Computed values

Task: estimate the DFT (PBEsol) result for Ni15Al4Ge [#123] ([110], [001] shear strain component = +0.75%).
Answer: net spin moment 0.14 μB/atom

Task: estimate the PBEsol+U result for Li2MnF5 [#15] (+1% uniaxial deformation along [010]) (remark: not the ground state).
Answer: net spin moment 0.50 μB/atom

Q: What does DFT (PBEsol) give for spinel CuCr2Se4 (+1.6% strain along [001], no Poisson relaxation)?
A: The net spin moment is 0.74 μB/atom.
As measured, unstrained CuCr2Se4 (Fd-3m) has a saturation moment per atom of 0.68 μB (5 K, magnetometry).

Task: estimate the DFT (PBE) result for Fe6ZnSn [#10].
Answer: net spin moment 1.85 μB/atom

Task: estimate the WC result for MgMn4O8 [#166].
Answer: net spin moment 0.77 μB/atom

Q: What does PBE+D3(BJ) give for VSnS4 [#10]?
A: The net spin moment is 0.12 μB/atom.

Task: estimate the DFT (PBEsol) result for L12 Ni3Au.
Answer: net spin moment 0.41 μB/atom
Measurements on Ni0.75Au0.25 (alloy, Fm-3m) find a saturation moment per atom of 0.32 μB (quenched solid solution, from saturation magnetisation extrapolated to 0 K).

Task: estimate the PW91 result for LiFeS2 [#12] (ε_biax = +3% in the (001) plane).
Answer: net spin moment 0.00 μB/atom

Q: What does DFT-LDA give for MnCoPd3Ni3 [#115]?
A: The net spin moment is 1.04 μB/atom.

Q: What does PBE+U give for Eu2AlGe3 [Pnma]?
A: The net spin moment is 2.35 μB/atom.

Q: What does HSEsol give for MoSn3S8 [#166] (remark: not the ground state)?
A: The net spin moment is 0.17 μB/atom.

Q: What does r²SCAN+rVV10 give for NaFe4Sb12 [Im-3]?
A: The net spin moment is 0.18 μB/atom.

Task: estimate the r2SCAN meta-GGA result for a 2D sheet of CrSe2 (chromium diselenide) (in-plane uniaxial ε = +4%, ⊥ shortest lattice translation, other dimensions kept constant).
Answer: net spin moment 0.76 μB/atom

Task: estimate the DFT (PBEsol) result for RuRh [#65] (constrained to the RuAg lattice) (remark: doubtful).
Answer: net spin moment 0.23 μB/atom

Q: What does r2SCAN meta-GGA give for K3CrF6 [#225]?
A: The net spin moment is 0.30 μB/atom.

Q: What does r2SCAN meta-GGA give for Fe3TeO6 [#146]?
A: The net spin moment is 0.42 μB/atom.

Q: What does DFT (PBEsol) give for CdFe2SiO6 [P-3m1]?
A: The net spin moment is 0.66 μB/atom.

Task: estimate the DFT (PBE) result for FeNbO2S2 [#6] (under an applied pressure of 8 GPa).
Answer: net spin moment 0.13 μB/atom

Task: estimate the DFT (PBEsol) result for BaMnPAs [#139].
Answer: net spin moment 0.00 μB/atom

Q: What does DFT (PBEsol) give for Fe3NiB4 [#31] (ε_biax = +0.75% in the (100) plane)?
A: The net spin moment is 0.30 μB/atom.

Task: estimate the WC result for W2CoNi [#123] (remark: not the ground state).
Answer: net spin moment 0.11 μB/atom

Q: What does TPSS give for Li4RuIrO6 [C2] (+0.8% biaxial strain in the (010) plane)?
A: The net spin moment is 0.25 μB/atom.

Q: What does DFT-LDA give for Y2Mn2N3Cl3 [P-6m2]?
A: The net spin moment is 0.70 μB/atom.

Q: What does LAK give for CdFeO2 [#123]?
A: The net spin moment is 0.96 μB/atom.